r²SCAN+rVV10 run on Y2Fe [I4/mmm] finished: formation energy = 0.2 eV per atom
r²SCAN+U run on Cu3Co9O16 [R3m] finished: formation energy = -1.1 eV per atom
r2SCAN run on YMn2PN [Cmcm] finished: formation energy = -1.1 eV per atom
r2SCAN run on BaMg2Ni [Cmcm] finished: formation energy = 0.0 eV per atom
r²SCAN+rVV10 run on SbCl3 (antimony trichloride) [Pnma] finished: formation energy = -1.1 eV per atom; vs lab value: formation enthalpy = -380 kJ/mol
r2SCAN run on HfZrSbAs [P6_3mc] finished: formation energy = -1.0 eV per atom
r²SCAN+rVV10 run on Ca4La2Bi3O2 [I4/mmm] finished: formation energy = -1.9 eV per atom
r2SCAN run on Zn8Ga6Al [R-3] finished: formation energy = 0.1 eV per atom
r²SCAN+U run on Lu2CuGe4O12 [P-1] finished: formation energy = -2.4 eV per atom
r²SCAN+U run on Ba2NpI8 [C2/m] finished: formation energy = -1.6 eV per atom
r2SCAN run on Au3Zn2Al2 [C2/m] finished: formation energy = -0.3 eV per atom
r2SCAN run on TlNiPuS3 [Cmcm] finished: formation energy = -1.2 eV per atom
r²SCAN+rVV10 run on Sr2SnSb2 [P4/mbm] finished: formation energy = -0.8 eV per atom
r2SCAN run on NaLiPaS3 [P2_1/m] finished: formation energy = -1.7 eV per atom
r2SCAN run on Sr3In3Sn8 [Immm] finished: formation energy = -0.3 eV per atom
r2SCAN run on Zr6Cr7 [C2/m] finished: formation energy = 0.1 eV per atom
r²SCAN+rVV10 run on Ba5IrBi2 [Pnma] finished: formation energy = -0.9 eV per atom
r2SCAN run on TiVSe3 [R-3] finished: formation energy = -1.2 eV per atom
r2SCAN run on Ni7InAs2 [I4/mmm] finished: formation energy = -0.2 eV per atom
r²SCAN+U run on Mg2FeSbO6 [P2_1/m] finished: formation energy = -2.2 eV per atom
r2SCAN run on Sc4Co2Pd [R-3m] finished: formation energy = -0.3 eV per atom
r²SCAN+U run on CrSnO4 [I-4m2] finished: formation energy = -1.9 eV per atom
r2SCAN run on MgPo(BO3)2 [R-3] finished: formation energy = -2.3 eV per atom
r²SCAN+rVV10 run on Cs3Sn2Br7 [I4/mmm] finished: formation energy = -1.5 eV per atom